When orthorhombic Ti<sub>4</sub>Mo<sub>2</sub>Si<sub>5</sub> [Ibam, no. 72] is calculated with r²SCAN, the volume is 15 Å³/atom. When orthorhombic hafnium oxide (HfO<sub>2</sub>) [Pbcn, no. 60] is calculated with r²SCAN, the hole self-trapping energy is 0.71 eV, the depth of the self-trapped hole's level is 1.93 eV and the depth of the level of a hole self-trapped on O is 1.93 eV. We ran r²SCAN on triclinic arsenic pentaselenide (As<sub>2</sub>Se<sub>5</sub>) [P-1, no. 2] and found that its energy of formation is -0.1 eV/atom. We ran r²SCAN on the (110) surface of Zr4PdSi [P4/mcc] and found that its surface energy is 2.0 J/m2. When Zr26SnO54 [R-3m] is calculated with r²SCAN, the density is 6.22 g/cm³, the energy above competing phases is 66 meV/atom and the cohesive energy is 7.35 eV/atom. We ran r²SCAN on the (211) surface of Sc3Zn3O [Fd-3m] and found that its surface energy is 1.6 J/m2. When triclinic In<sub>2</sub>O(PO<sub>4</sub>) [P-1, no. 2] is calculated with r²SCAN, the energy of formation is -2.1 eV/atom. When CaSi(BO3)2 [R-3] is calculated with a hybrid's calculation of manganese's light (HSE06 ΔSCF on r2SCAN+U's structure, scaled to measurement), the energy of Mn²⁺'s emission is 2.389 eV. We ran r²SCAN on rhombohedral Ca<sub>2</sub>Zn<sub>15</sub>Al<sub>2</sub> [R-3m, no. 166] and found that its density is 6.11 g/cm³, its energy above competing phases is 18 meV/atom, its cohesive energy is 1.97 eV/atom and its states at Fermi level is 0.22 per eV per atom. We ran r²SCAN on orthorhombic Nb<sub>4</sub>C<sub>2</sub>P [Cmcm, no. 63] and found that its volume is 13 Å³/atom. We ran r2SCAN+rVV10 on cubic Zr<sub>4</sub>As<sub>3</sub> [I-43d, no. 220] and found that its net moment is 0.0 μB/atom. We ran r2SCAN+rVV10 on trigonal Cd<sub>3</sub>In<sub>2</sub>Se<sub>6</sub> [P3m1, no. 156] and found that its density is 5.64 g/cm³, its energy above competing phases is 71 meV/atom, its cohesive energy is 2.96 eV/atom and its states at Fermi level is 0.03 per eV per atom. We ran r²SCAN on tetragonal Mg<sub>3</sub>Ag<sub>6</sub>Zn [P4mm, no. 99] and found that its density is 7.53 g/cm³, its energy above competing phases is 22 meV/atom, its cohesive energy is 2.51 eV/atom and its states at Fermi level is 0.27 per eV per atom. We ran r²SCAN on cubic Sc<sub>7</sub>NbN<sub>8</sub> [Fm-3m, no. 225] and found that its net moment is 0.0 μB/atom. We ran r²SCAN on monoclinic CsPdTe [C2/m, no. 12] and found that its volume is 37 Å³/atom. We ran r²SCAN on orthorhombic Cs<sub>2</sub>LiVO<sub>4</sub> [Cmc2<sub>1</sub>, no. 36] and found that its volume is 19 Å³/atom. In experiments on Cs2LiVO4 (Cmc21), the volume is 19.02 Å³/atom (diffraction). When orthorhombic Sr<sub>2</sub>NbO<sub>3</sub>N [Cmcm, no. 63] is calculated with G0W0@r2SCAN (with r2SCAN's spin-orbit coupling added), the calculated least direct gap by G0W0 with spin-orbit coupling is 1.77 eV and the calculated excess of the least direct gap over the band gap by G0W0 with spin-orbit coupling is 0.00 eV. We ran r²SCAN on rhombohedral Ti<sub>4</sub>C<sub>2</sub>ON [R-3m, no. 166] and found that its net moment is 0.0 μB/atom. When a (001) slab of tetragonal Li<sub>8</sub>Hg [I4/mmm, no. 139] is calculated with r²SCAN, the work function is 3.0 eV. When a (20-1) slab of monoclinic CoTi<sub>4</sub>Se<sub>8</sub> [C2/m, no. 12] is calculated with RPBE, the adsorption energy of CO by RPBE is -1.26 eV. We ran r2SCANh on Magnéli phase V<sub>5</sub>O<sub>9</sub> [P-1, no. 2] and found that its largest atomic moment is 1.45 μB, its magnetisation is 0.58 T and its lead of parallel spins over the best other order is 3 meV per magnetic atom. When Pd8Ge [I4/mmm] is calculated with r²SCAN, the volume is 15 Å³/atom. When the (102) surface of La6CoPb2 [Amm2] (slab: large) is calculated with r²SCAN, the adsorption energy of H by r2SCAN is -0.91 eV, the adsorption energy of S by r2SCAN is -3.74 eV and the adsorption energy of H less that of S by r2SCAN is 2.83 eV. When hexagonal SrPt<sub>3</sub>Zn<sub>2</sub> [P6/mmm, no. 191] is calculated with r²SCAN, the bulk modulus is 135 GPa.